| compound | space group | system | functional | remark | result | measured |
|---|---|---|---|---|---|---|
| In₅AlAs₃Bi₃ | P3m1, No. 156 | - | DFT (PBEsol) | - | bulk modulus K 45 GPa | - |
| Cu2AuIn | P4/mmm | - | optPBE-vdW | - | lowest zone-center optical phonon frequency (negative if imaginary) 42.45 cm-1 | - |
| KSrHgAs | F4̄3m, No. 216 | - | HSE06 hybrid DFT | - | calculated bandgap energy 1.3 eV | - |
| SnTiS2Se2 | P3m1 | at 2 GPa | DFT-LDA | - | volume 21 Å³ per atom | - |
| MnCoF₆ | R3̄, No. 148 | - | HSE06 hybrid DFT | not the ground state | calculated bandgap energy 2.6 eV | - |
| InAl₃P₃Bi | P3m1, No. 156 | - | DFT-LDA | - | mean density of states in a window of roughly ±0.2 eV centred on E_F 0.108 states/eV per atom | - |
| YScCS | P6̄m2, No. 187 | - | PET-OMAD-S (machine-learned potential) | - | G_H 81.00 GPa; Young's modulus E in the Hill approximation 196.7 GPa; c11 213.1 GPa; c12 63.81 GPa; c13 60.99 GPa; c33 236.2 GPa | - |
| TiRhPdCu | Pmmm, No. 47 | at the lattice parameters of ZrRhPdCu | DFT (PBEsol) | - | resistivity ρ at 300 K 24 μΩ-cm | - |
| Cr₂CP₂ | R3̄m, No. 166 | - | HSE06+D3(BJ) | - | volume 10 Å³ per atom | - |
| NiPdZn2As2 | P-4m2 | - | DFT (PBEsol) | - | volume 16 Å³ per atom | - |
| NaLiH₆PtO₆ | P3, No. 143 | - | rVV10 | - | G_H 23.01 GPa; Young's modulus E in the Hill approximation 58.57 GPa; maximum zone-centre phonon frequency ω_max of the modelled cell 3405 cm-1; ΔE_mix vs. P3̄ Li₂H₆PtO₆ and P3̄ Na₂H₆PtO₆ 10.60 meV/atom; polycrystalline Poisson's ratio ν (Hill average) 0.273 | - |
| Sb | I4/mmm | - | DFT (PBEsol) | doubtful: it relaxed to a cell whose proportions differ from the given one's by over 8% | volume 26 Å³ per atom | Sb (R-3m): volume = 29.99 Å³/atom (78 K, diffraction) |
| La2Cu3Ge | Pmm2 | - | PET-MAD-S 1.6 (machine-learned potential) | without LO-TO splitting | highest phonon wavenumber at q = 0 (without LO–TO splitting) 223 cm-1 | - |
| Ga₂Al₃P₅ | R3m, No. 160 | at a pressure of 2 GPa | DFT-LDA | - | volume 20 Å³ per atom | - |
| Ag₂MgSiS₃Se | Cm, No. 8 | - | HLE16 | - | average high-frequency dielectric constant 4.256; zero-frequency electronic refractive index (directional average) 2.063 | - |
| PdCu₂ | I4/mmm, No. 139 | - | DFT (PBEsol) | - | volume 12 Å³ per atom | - |
| Sc₂OSeF₂ | R3̄m, No. 166 | - | RS-DDH+SOC | - | calculated lowest direct bandgap 3.002 eV | - |
| AlBP₂ | R3m, No. 160 | at a pressure of 4 GPa | PBE0 | - | calculated lowest direct bandgap 3.246 eV | - |
| Cu₄Zn₂Si₂Se₅S₃ | P1, No. 1 | - | r2SCAN meta-GGA | - | hole effective mass (harmonic mean over directions) 0.560 m0; maximum zone-centre phonon frequency ω_max of the modelled cell 480.7 cm-1; ΔE_mix vs. Pmn21 Cu₂ZnSiS₄ and Pmn21 Cu₂ZnSiSe₄ 2.029 meV/atom | - |
| ScAl₃N₄ | P3m1, No. 156 | ε_biax = -3% in the (0001) plane, all other strains zero | SevenNet-l3i5 (machine-learned potential) | - | E(ε) − E(0) 29.26 meV/atom; mean in-plane stress σ_∥ (positive = tensile) -14.21 GPa | - |
| TaV₃In₂C₂ | P3m1, No. 156 | - | DFT (PBEsol) | - | lowest zone-center optical phonon frequency (negative if imaginary) 68.98 cm-1; ab-plane electron-phonon resistivity at 300 K 22.07 μΩ-cm; ρ_ph(300 K) along c 39.72 μΩ-cm; dimensionless electron–phonon coupling λ_el-ph 0.292; electron mean free path at 300 K 5.820 nm | - |
| BaAg₂GaGe | I4̄m2, No. 119 | - | DFT (PBEsol) | - | volume 23 Å³ per atom | - |
| Pb₅SSe₂Te₂ | R3m, No. 160 | - | DFT-LDA | doubtful: the gap is so narrow that the bands may be inverted | hole effective mass (harmonic mean over directions) 0.084 m0 | - |
| Cu2Pt3 | P-3m1 | - | r2SCAN meta-GGA | - | product of resistivity and electron mean free path along the c direction 6.583 10⁻¹⁶ Ω m² | - |